According to r2SCAN, cubic F6Fr2GdTl (Fm-3m) has an E_f of -3.27 eV/atom.
At the r2SCAN level, orthorhombic Au8SiZn2 (Immm) shows an E_f of -0.07 eV/atom.
At the r2SCAN+U level, monoclinic Cl6PuTl3 (P21/c) shows an E_f of -1.70 eV/atom.
At the r2SCAN+rVV10 level, monoclinic C14H17NO2 (P21) shows an E_f of -0.18 eV/atom.
At the r2SCAN+rVV10 level, BaAgAsTe3 (P21/m) shows an E_f of -0.69 eV/atom.
According to r2SCAN+U, tetragonal Cu2F8LaRb (I422) has an E_f of -2.93 eV/atom.
According to r2SCAN, Fe2CoCuN (P4/mmm) has an E_f of 0.01 eV/atom.
At the r2SCAN level, Ba7In13 (P-3m1) shows an E_f of -0.59 eV/atom.
According to r2SCAN, SrAu2Ge2 (I4/mmm) has an E_f of -0.51 eV/atom.
According to r2SCAN, Sc6IrGa3 (P21/m) has an E_f of -0.65 eV/atom.
At the r2SCAN level, orthorhombic TiW (Pmmn) shows an E_f of 0.00 eV/atom.
According to r2SCAN, Tl2AgCuF8 (P-1) has an E_f of -1.77 eV/atom.
According to r2SCAN, rhombohedral CuGa2LaNi4 (R-3m) has an E_f of -0.34 eV/atom.
At the r2SCAN level, monoclinic Cu2In4Sr3 (C2/m) shows an E_f of -0.39 eV/atom.
At the r2SCAN level, triclinic Mn17ScZr (P1) shows an E_f of 0.02 eV/atom.
At the r2SCAN level, tetragonal Pd4Sc3Y (P4/mmm) shows an E_f of -0.88 eV/atom.
According to r2SCAN, La3Co7B2 (C2/m) has an E_f of -0.09 eV/atom.
According to r2SCAN, monoclinic CuZr2 (C2/m) has an E_f of -0.08 eV/atom. In the lab, CuZr2 (I4/mmm) shows a formation enthalpy of -33 kJ/mol (by calorimetry).
At the r2SCAN level, MgCo4B4 (P42/nmc) shows an E_f of -0.21 eV/atom.
At the r2SCAN level, hexagonal Pt2SiSr (P6222) shows an E_f of -1.06 eV/atom.
According to r2SCAN+U, cubic La2O7U2 (Fd-3m) has an E_f of -3.72 eV/atom.
According to r2SCAN, Hf2FeB2 (P4/mbm) has an E_f of -0.65 eV/atom.
According to r2SCAN+rVV10, rhombohedral Br6InRb2Sc (R-3) has an E_f of -1.73 eV/atom.
At the r2SCAN level, tetragonal Ag3Ca2Ge4In (P-4m2) shows an E_f of -0.27 eV/atom.